Rb2Na4Co2O5 (P42/mnm): calculated and measured properties

### Volume
| source | value | notes |
|---|---|---|
| r2SCAN+rVV10 | 15.71 Å³/atom | calculated |
| r2SCAN+U | 16.16 Å³/atom | calculated |
| experiment | 16.47 Å³/atom | diffraction |